Calculated properties

With r2SCAN, we obtain for NbTaN₂ (P-6m2, no. 187) (62% unlike-species pairs, P-6m2 ordering) a calculated density of 11.56 g/cm3, an average nearest-neighbor distance of 2.227 Å, a lattice parameter a of 5.893 Å and a c-axis lattice parameter of 5.767 Å.

With PBEsol, we obtain for BaFeHfO₄ (I4mm, no. 107) a calculated density of 7.870 g/cm3, an average nearest-neighbor distance of 2.053 Å, a lattice parameter a of 3.725 Å, a c-axis lattice parameter of 13.25 Å and a mean Fe-site bond distance (CN = 4) of 1.863 Å.

With PBEsol, we obtain for ZrSiC2 (P63mc) a calculated density of 4.507 g/cm3, an average nearest-neighbor distance of 1.951 Å, a lattice parameter a of 3.356 Å, a c-axis lattice parameter of 10.83 Å and a mean Zr-site bond distance (CN = 4) of 2.135 Å.

With PBE+D3(BJ), we obtain for AlB₅N₃As₃ (C2, no. 5) a calculated density of 3.049 g/cm3, an average nearest-neighbor distance of 1.635 Å, a lattice parameter a of 8.498 Å, a cell parameter along the b axis of 4.894 Å, a c-axis lattice parameter of 9.232 Å and an angle between the a and c axes of the conventional cell of 99.36 degrees.

With PBEsol, we obtain for Y₂CdSe₄ (Fd-3m, no. 227) (P = 1.5 GPa) a calculated density of 5.258 g/cm3, an average nearest-neighbor distance of 2.673 Å and a minimum Cd–neighbor distance d_min of 2.617 Å.

With PBEsol, we obtain for inverse perovskite Sc₃AlN a calculated density of 3.486 g/cm3, an average nearest-neighbor distance of 2.369 Å, a lattice parameter a of 4.376 Å and a mean Al-site bond distance (CN = 12) of 3.094 Å. When it is measured, a = 4.4 Å (cubic).

With LDA, we obtain for vacancy-ordered double perovskite K2PtBr6 (Fm-3m) (-1.5% biaxial strain in the (001) plane) a calculated density of 5.083 g/cm3, an average nearest-neighbor distance of 2.679 Å, a minimum first-shell distance around Br of 2.449 Å, a longest center-to-vertex distance in the Br coordination polyhedron of 2.454 Å and a (001) out-of-plane strain of 1.703 %. Experiment gives unstrained K2PtBr6 (Fm-3m) a density of 4.54 g/cm³.

With PBE, we obtain for Ca₄BiNbS₈ (C2/m, no. 12) a calculated density of 3.336 g/cm3, an average nearest-neighbor distance of 2.574 Å, a lattice parameter a of 15.16 Å, a cell parameter along the b axis of 5.185 Å, a c-axis lattice parameter of 9.710 Å and an angle between the a and c axes of the conventional cell of 110.3 degrees.

Calculations on Li₂WO₄ (Fd-3m, no. 227) (-2.4% equibiaxial strain in (001)) with PBEsol yield a calculated density of 5.910 g/cm3, an average nearest-neighbor distance of 1.870 Å, a minimum first-shell distance around O of 1.793 Å, a longest center-to-vertex distance in the O coordination polyhedron of 1.793 Å and a (001) out-of-plane strain of 2.822 %.

Calculations on cubic perovskite YAlO₃ with PBE yield a calculated density of 5.317 g/cm3, an average nearest-neighbor distance of 2.010 Å, a lattice parameter a of 3.713 Å and a mean Y-site bond distance (CN = 12) of 2.625 Å. When YAlO3 (perovskite, Pnma) is measured, the density is 5.35 g/cm³ (from unit-cell volume).

Calculations on thortveitite-type Sc₂Si₂O₇ with PBE yield a calculated density of 3.295 g/cm3, an average nearest-neighbor distance of 1.724 Å, a lattice parameter a of 6.558 Å, a cell parameter along the b axis of 8.590 Å, a c-axis lattice parameter of 4.737 Å and an angle between the a and c axes of the conventional cell of 102.9 degrees. Experiment gives it a density of 3.3 g/cm³ (thortveitite) and a = 6.503, b = 8.498, c = 4.682 Å (structure refinement, on the paper's own axes).

With PBEsol, we obtain for B2 ErZn (Pm-3m) (+1% uniaxial strain along [110]) a calculated density of 8.911 g/cm3, an average nearest-neighbor distance of 3.033 Å, a minimum first-shell distance around Er of 3.033 Å, a longest center-to-vertex distance in the Er coordination polyhedron of 3.052 Å and a mean transverse normal strain of -0.214 %.

Calculations on MnCoPt₄Al₂ (R-3m, no. 166) with PBEsol yield a calculated density of 14.10 g/cm3, an average nearest-neighbor distance of 2.601 Å, a lattice parameter a of 4.288 Å, a c-axis lattice parameter of 21.03 Å and a mean Co-site bond distance (CN = 14) of 2.788 Å.

With r2SCAN, we obtain for CaZn2As2 (P-3m1) a calculated density of 5.102 g/cm3, an average nearest-neighbor distance of 2.614 Å, a lattice parameter a of 4.151 Å, a c-axis lattice parameter of 6.996 Å and a mean Zn-site bond distance (CN = 4) of 2.536 Å. Measurements on it find a density of 5.06 g/cm³ (CaAl2Si2 type, X-ray density, X-ray diffraction) and a = 4.162, c = 7.01 Å (diffraction).

With r2SCAN, we obtain for gamma-Si₃N₄ (P = 15 GPa) a calculated density of 4.209 g/cm3, an average nearest-neighbor distance of 1.776 Å and a minimum Si–neighbor distance d_min of 1.745 Å. In experiments on Si3N4 (γ (cubic spinel), Fd-3m) at ambient pressure, the density is 4.012 g/cm³ (polycrystal).

Calculations on PbFe₂SnO₆ (P4/mmm, no. 123) with PBE yield a calculated density of 7.699 g/cm3, an average nearest-neighbor distance of 2.081 Å, a lattice parameter a of 3.866 Å, a c-axis lattice parameter of 7.699 Å and a mean Fe-site bond distance (CN = 6) of 1.931 Å.

Calculations on Cd3S2Se (P-3m1) with PBEsol yield a calculated density of 6.481 g/cm3, an average nearest-neighbor distance of 2.725 Å, a lattice parameter a of 3.868 Å, a c-axis lattice parameter of 9.497 Å and a mean Cd-site bond distance (CN = 6) of 2.738 Å.

Calculations on Au₂CoIn (P3m1, no. 156) with PBEsol yield a calculated density of 14.27 g/cm3, an average nearest-neighbor distance of 2.698 Å, a lattice parameter a of 2.959 Å, a c-axis lattice parameter of 8.711 Å and a mean Co-site bond distance (CN = 12) of 2.795 Å.

Calculations on CdMgSSe (P3m1, no. 156) with PBEsol yield a calculated density of 4.058 g/cm3, an average nearest-neighbor distance of 2.522 Å, a lattice parameter a of 4.162 Å, a c-axis lattice parameter of 6.758 Å and a mean Mg-site bond distance (CN = 4) of 2.512 Å.

With PBEsol, we obtain for Ga₆Se₇ (P2₁/m, no. 11) a calculated density of 5.861 g/cm3, an average nearest-neighbor distance of 2.537 Å, a lattice parameter a of 8.786 Å, a cell parameter along the b axis of 3.826 Å, a c-axis lattice parameter of 16.61 Å and an angle between the a and c axes of the conventional cell of 99.80 degrees.

Calculations on InGa2N3 (I-4m2) with PBEsol yield a calculated density of 6.488 g/cm3, an average nearest-neighbor distance of 1.990 Å, a lattice parameter a of 3.283 Å, a c-axis lattice parameter of 14.08 Å and a mean N-site bond distance (CN = 4) of 2.020 Å.

Calculations on Pb₂CoZnSe₄ (P4/mmm, no. 123) with PBEsol yield a calculated density of 6.460 g/cm3, an average nearest-neighbor distance of 2.485 Å, a lattice parameter a of 4.621 Å, a c-axis lattice parameter of 10.29 Å and a mean radius of the first coordination shell around the selenium site of 2.295 Å.

Calculations on LaSc2FeO6 (R32) with PBE yield a calculated density of 4.932 g/cm3, an average nearest-neighbor distance of 2.021 Å, a lattice parameter a of 5.571 Å, a c-axis lattice parameter of 14.30 Å and a mean Fe-site bond distance (CN = 3) of 1.916 Å.

With PBEsol, we obtain for SrPd₂Ge₂ (I4/mmm, no. 139) a calculated density of 7.605 g/cm3, an average nearest-neighbor distance of 2.677 Å, a lattice parameter a of 4.360 Å, a c-axis lattice parameter of 10.24 Å and a mean Pd-site bond distance (CN = 4) of 2.507 Å. Measurements on it find a = 4.409, c = 10.127 Å (X-ray diffraction).

Calculations on PtS2 (P-3m1) with PBE+D3(BJ) yield a calculated density of 8.315 g/cm3, an average nearest-neighbor distance of 2.392 Å, a lattice parameter a of 3.580 Å, a c-axis lattice parameter of 4.665 Å and a mean S-site bond distance (CN = 3) of 2.392 Å. In the lab, it shows a density of 7.85 g/cm³ (300 K) and a = 3.544, c = 5.029 Å (CdI2 type).

Calculations on LiBiCl₄ (C2/m, no. 12) with PBE+D3(BJ) yield a calculated density of 3.860 g/cm3, an average nearest-neighbor distance of 2.630 Å, a lattice parameter a of 11.97 Å, a cell parameter along the b axis of 3.928 Å, a c-axis lattice parameter of 6.643 Å and an angle between the a and c axes of the conventional cell of 99.67 degrees.

With rev-vdW-DF2, we obtain for Al₃Ga₅N₈ (Pmm2, no. 25) a calculated density of 5.170 g/cm3, an average nearest-neighbor distance of 1.897 Å, a lattice parameter a of 4.576 Å, a cell parameter along the b axis of 6.626 Å, a c-axis lattice parameter of 5.738 Å and a mean Ga-site bond distance (CN = 3) of 1.933 Å.

Calculations on La2TiFeO6 (Fm-3m) with PBE yield a calculated density of 6.392 g/cm3, an average nearest-neighbor distance of 2.123 Å, a lattice parameter a of 7.917 Å and a mean Ti-site bond distance (CN = 6) of 1.946 Å.

With r2SCAN, we obtain for NaBiO₃ (C2/m, no. 12) a calculated density of 6.193 g/cm3, an average nearest-neighbor distance of 2.162 Å, a lattice parameter a of 5.442 Å, a cell parameter along the b axis of 10.05 Å, a c-axis lattice parameter of 5.640 Å and an angle between the a and c axes of the conventional cell of 103.4 degrees. As measured, NaBiO3 (R-3) has a density of 6.5 g/cm³ (given as relative density).

Calculations on Zr2SnPtS8 (C2/c) with PBE yield a calculated density of 4.485 g/cm3, an average nearest-neighbor distance of 2.481 Å, a lattice parameter a of 12.96 Å, a cell parameter along the b axis of 7.155 Å, a c-axis lattice parameter of 12.67 Å and an angle between the a and c axes of the conventional cell of 108.4 degrees.

Calculations on Nb₃N₅ (Cmcm, no. 63) with PBEsol yield a calculated density of 5.727 g/cm3, an average nearest-neighbor distance of 1.983 Å, a lattice parameter a of 3.864 Å, a cell parameter along the b axis of 10.23 Å, a c-axis lattice parameter of 10.23 Å and a mean Nb-site bond distance (CN = 6) of 2.080 Å.

With PBEsol, we obtain for CSi₃O₈ (C2/m, no. 12) a calculated density of 4.064 g/cm3, an average nearest-neighbor distance of 1.656 Å, a lattice parameter a of 8.515 Å, a cell parameter along the b axis of 5.124 Å, a c-axis lattice parameter of 4.203 Å and an angle between the a and c axes of the conventional cell of 91.78 degrees.